First-principles data

## monoclinic Li3CrMo2O6 (space group C2/m)
DFT-PBEsol results
remark: not the ground state
calculated Eg: 0.00 eV

## orthorhombic Ir5Si (space group Cmmm)
DFT-PBEsol results
volume: 13.8 Å3/atom

## orthorhombic Sc2TiS4 (space group Cmmm)
r2SCAN-L results
E_f: -1.94 eV/atom

## tetragonal NiRhSi4 (space group P4/mmm)
hybrid DFT (HSE06) results
calculated Eg: 0.00 eV

## trigonal CaMg2As2O8 (space group P-3)
hybrid DFT (HSE06) results
volume: 14.7 Å3/atom

## rhombohedral NiMo3Se8 (space group R-3)
DFT (LDA) results
DOS within ~0.4 eV of EF: 0.796 states/eV per atom
spin polarisation in the vicinity of the Fermi level: -6.20 %
maximum site-projected spin moment: 1.033 μB

## hexagonal ordered SrInP0.5As0.5 (space group P-6m2)
DFT-PBEsol results
volume: 27.5 Å3/atom

## rhombohedral ordered In0.4Ga0.4Al0.2P (space group R3m)
DFT-PBEsol results
remark: without LO-TO splitting
top zone-centre optical mode: 437 cm^-1

## hexagonal Ni3In, uniaxial strain ∥ [1-100]: -1.6%
DFT (r2SCAN) results
minimum optical phonon frequency ω_min at the Γ point (imaginary modes negative): 84.55 cm^-1

## rhombohedral ZnHfN2 (space group R-3m)
DFT (LDA) results
calculated smallest valence-to-conduction band gap at the same k-point: 1.984 eV

## CuPbSeTe (space group Pmn21)
rVV10 results
E_f: -0.19 eV/atom

## tetragonal SrCa2LaIr (space group P4/mmm)
DFT-PBEsol results
DOS within ~0.2 eV of EF: 0.734 states/eV per atom
G_VRH: 19.46 GPa
VRH Young's modulus: 49.67 GPa
stiffness matrix element C11: 62.48 GPa
stiffness matrix element C12: 15.18 GPa
stiffness matrix element C13: 20.40 GPa

## K4SeSO6 (space group P3m1)
DFT-PBEsol results
low-frequency dielectric constant: 10.9

## trigonal Ba2H2O2ClBr (space group P3m1)
DSH results
calculated smallest valence-to-conduction band gap at the same k-point: 7.767 eV

## B4P2AsSb (space group Amm2), at 2.5 GPa
DFT-PBEsol results
minimum optical phonon frequency ω_min at the Γ point (imaginary modes negative): 110.4 cm^-1
lattice thermal conductivity at 300 K, averaged over x, y and z: 210.2 W/m·K
orientation-averaged phonon thermal conductivity at 300 K for isotopically pure material: 247.8 W/m·K

## tetragonal ordered Mg0.5Zn0.5O (space group P-4m2)
DFT-PBEsol results
stiffness matrix element C33: 148.2 GPa
stiffness matrix element C44: 70.45 GPa
polycrystalline Poisson's ratio ν (Hill average): 0.356
longitudinal sound speed in the polycrystalline material: 6.661 km s⁻¹
transverse sound velocity vt of the polycrystalline aggregate: 3.152 km s⁻¹
ΘD (elastic): 463.2 K

## cubic K2LiYI6 (space group Fm-3m)
SevenNet-0 (machine-learned potential) results
minimum optical phonon frequency ω_min at the Γ point (imaginary modes negative): -26.72 cm^-1

## TaIrCu (space group Imm2)
r2SCAN+rVV10 results
remark: doubtful: it includes the strain energy of another functional's geometry
E_f: -0.38 eV/atom

## Cu3VS2Te2 (space group Cmm2)
DFT (r2SCAN) results
electron effective mass m*: 1.42 m_0

## orthorhombic InAs (space group Cmc2_1)
r2SCAN+D3(BJ) results
volume: 28.1 Å3/atom
experimental value: InAs (F-43m): volume 27.79 Å³/atom (diffraction)

## orthorhombic MoPt (space group Pmma), uniaxial strain ∥ [001]: -0.5%
DFT (r2SCAN) results
maximum distance from Mo to its first-shell neighbors: 2.822 Å
mean ε_trans: 0.124 %

## trigonal ordered ZnS0.25Se0.75 (space group P3m1), external pressure of 1.5 GPa
DFT (r2SCAN) results
remark: without LO-TO splitting
top zone-centre optical mode: 324 cm^-1

## orthorhombic ordered In0.5Al0.5BP2 (space group Pmm2), external pressure of 7.5 GPa
PET-OMat-S (machine-learned potential) results
minimum optical phonon frequency ω_min at the Γ point (imaginary modes negative): 73.39 cm^-1

## monoclinic ordered Cs0.75Rb1.25Te (space group Pm)
DFT-PBEsol results
⟨ε∞⟩: 4.176
long-wavelength index of refraction (isotropic average): 2.044